DFT results

formula; symmetry; case; theory; refractive index at λ = 589 nm from the Bethe–Salpeter equation; lab value
Al5BN6; P31m; +1% uniaxial strain along [0001]; HSE06+BSE; 2.166; -
rhombohedral Sr2OS; R-3m, no. 166; on the lattice of Ba2OS; HSE06+BSE; 2.389; -
K2NiF4-type Ca2SiO4; I4/mmm; -; HSE06+BSE; 1.964; Ca2SiO4 (larnite): refractive index = 1.715 (at 589 nm, single tabulated value)
hexagonal strontium telluride; P63/mmc, no. 194; +2.4% uniaxial strain along [11-20], other dimensions held; G0W0+BSE; 2.540; unstrained SrTe (Fm-3m): refractive index = 2.367 (at 656 nm)
trigonal Mg2Al2S3Te2; P-3m1, no. 164; at 4.5 GPa; HSE06+BSE; 2.818; -
monoclinic ScGaAl2N4; Pm, no. 6; -; HSE06+BSE; 2.432; -
hexagonal CsLaO2; P63/mmc, no. 194; -; HSE06+BSE; 2.028; -
tetragonal magnesium oxide; P42/mnm, no. 136; -0.5% uniaxial strain along [110]; HSE06+BSE; 1.818; unstrained MgO (Fm-3m): refractive index = 1.7227 (polycrystal, at 1000 nm, 293 K)